HSEsol run on tetradymite-type Sb₂SeTe₂ in R3̄m, +1.6% (0001) biaxial strain (remark: doubtful: the step to a band edge, which was taken from another method's bands, may not hold here) finished: calculated bandgap = 0.00 eV [experimental value: unstrained Sb2SeTe2 (R-3m): band gap = 0.34 eV (296 K, optical transmission)]